formula	symmetry	expt.	theory	formation energy [eV/atom]
K2ReH9 (potassium enneahydridorhenate)	P-62m	-	vdW-DF3-opt2	-0.29
DyNiSb	F-43m	-	HSE06+D3	-1.18
rocksalt magnesium monosulfide	-	formation enthalpy = -348 kJ/mol (niningerite, 298.15 K)	GGA-PBEsol	-1.49
Cr3Si	Pm-3n	formation enthalpy = -30 kcal/mol (298 K)	revTPSS	-0.39
NaV2O4	C2/c	-	PBE+D3	-2.24
NaIn(TeO3)2	Pbca	-	GGA-PBE	-1.31
WCl4 (tungsten(IV) chloride)	C2/m	formation enthalpy = -443 kJ/mol, or -0.918 eV/atom (298 K)	revPBE+D3	-0.93
Na2ZnGe2Se6	I4/mcm	-	LDA	-0.58
α-tungsten monoboride	I41/amd	formation enthalpy = -63 kJ/mol (α, tetragonal Bg α-MoB-type, 298 K)	rev-vdW-DF2	-0.36
AlB2-type thorium disilicide	-	formation enthalpy = -174.1 kJ/mol (hexagonal, 298 K)	r2SCANh	-0.64
B2 NiGa	Pm-3m	formation enthalpy = -89.81 kJ/mol (powder, 298 K, direct synthesis calorimetry)	vdW-DF3-opt2	-0.35
D023 hafnium trialuminide	-	formation enthalpy = -148 kJ/mol (powder, 300 K, high-temperature direct drop calorimetry)	AM05	-0.41
spinel mercury chromium selenide	-	-	BEEF-vdW	-0.44
SiS2-type beryllium dibromide	-	formation enthalpy = -84.5 kcal/mol (298 K)	PBE+D3	-0.96
YSAG (yttrium scandium aluminium garnet)	-	-	BLYP	-3.59
K3CdB5O10	P21/c	-	r2SCAN+D3	-2.43
full-Heusler Ni2TiIn	-	formation enthalpy = -114 kJ/mol (by high-temperature direct reaction calorimetry)	revPBE	-0.33
Eu3Fe5O12	Ia-3d	-	GGA-PBEsol	-2.00
AgBiP2S6	P-1	-	LDA	-0.30
PtTe	R-3m	-	HSE06+D3	-0.42
chalcocyanite (cupric sulfate)	-	formation enthalpy = -769.9 kJ/mol (orthorhombic, 298 K)	LDA	-1.35
LaNi	Cmcm	formation enthalpy = -49.6 kJ/mol (298 K, high temperature calorimetry)	rev-vdW-DF2	-0.36
vysotskite (palladium monosulfide)	P42/m	formation enthalpy = -75 kJ/mol	r2SCAN+D4	-0.50
Na3Li(SO4)2·6H2O	R3c	-	HSEsol	-1.50